{"compound": "LaHBr2", "space_group": "P63/mmc", "system": "sheet, 2 layers", "method": "r²SCAN+rVV10", "E_vac − E_CBM [eV]": 3.10}
{"compound": "YRhGe", "space_group": "Pnma", "method": "HISS", "mean density of states in a window of roughly ±0.4 eV centred on E_F [states/eV per atom]": 0.323}
{"compound": "Ti2TaSb", "space_group": "P42/mmc, tetragonal", "system": "point defect Ti_Sb^0, 32 atoms per supercell", "method": "r²SCAN+SOC", "mean density of states in a window of roughly ±0.4 eV centred on E_F [states/eV per atom]": 1.172}
{"compound": "BaSbAsO6", "space_group": "P312", "method": "MACE-MPA-0 (machine-learned potential)", "remark": "without LO-TO splitting", "top zone-centre optical mode [cm⁻¹]": 673}
{"compound": "(11-20) Ca2LaN2 surface", "space_group": "R-3m, rhombohedral", "system": "film thickness 7.4 Å", "method": "r²SCAN", "remark": "doubtful", "WF [eV]": 2.05}
{"compound": "GeSi5", "space_group": "C222", "system": "neutral H interstitial, 48-atom cell, Si-rich", "method": "GGA-PBEsol", "remark": "doubtful: it relaxed to a cell whose proportions differ from the given one's by over 8%", "E_f [eV]": 1.37}
{"compound": "ordered PbSe0.5Te0.5", "space_group": "P4/nmm, tetragonal", "method": "HSE", "computed largest spacing between adjacent energy levels near the Fermi level [eV]": 0.834, "computed energy separation between the highest filled and lowest empty states [eV]": 0.834, "expt.": "PbSe0.5Te0.5 (alloy, Fm-3m): band gap = 0.3 eV (300 K, optical gap)"}
{"compound": "(110) YScRhPt surface", "space_group": "P4mm, tetragonal", "system": "film thickness 9.4 Å", "method": "HSE", "computed E_gap [eV]": 0.00}